{"compound": "WC-type TaC", "space_group": "P-6m2", "method": "r2SCAN", "formation energy from the elements [eV per atom]": -0.3, "expt.": "TaC (fcc, Fm-3m): formation enthalpy = -150.7 kJ/mol (298 K)"}
{"compound": "Li2SrAl2O2N2", "space_group": "P42/m", "method": "an estimate of Ce³⁺'s light (PBEsol ΔSCF and a learned potential's force constants)", "estimated ΔE_Stokes(Ce³⁺) [eV]": 0.11, "estimated FWHM of each of the two Ce³⁺ emission bands at room temperature [meV]": 141}
{"compound": "Ac3BC2N", "space_group": "#63", "method": "r2SCAN", "formation energy from the elements [eV per atom]": -0.6}
{"compound": "TiS", "space_group": "#187", "system": "(10-11) slab, slab: large", "method": "r2SCAN", "chlorine adsorption energy calculated with the r²SCAN functional [eV]": -2.99, "adsorption energy of OH calculated with the r²SCAN functional [eV]": -2.65, "r²SCAN adsorption energy difference ΔE_Cl − ΔE_OH [eV]": -0.34}